Simulation summary

GAM predicts that BaSrAgBi in F-43m (at 6 GPa) has a volume of 32 Å³/atom.
HSE06 gives tetragonal thallium indium ditelluride (P = 1.5 GPa) a calculated band gap of 0.8 eV. As measured, TlInTe2 (I4/mcm) at ambient pressure has a band gap of 0.86 eV (indirect).
PBEsol gives moganite (silicon dioxide) (biaxial ε$_{∥}$ = +1.5%, (100) plane) (remark: without LO-TO splitting) a highest zone-center phonon frequency of 1174 cm-1. Experimentally, unstrained SiO2 (rutile (stishovite), P42/mnm) has a highest zone-centre phonon of 967 cm⁻¹ (Raman scattering).
r2SCAN predicts that TiNbNi2Zn2 in P-3m1 (+1% uniaxial strain along [1-100]) has a lowest optical phonon at the zone centre (negative if imaginary) of 103.2 cm⁻¹.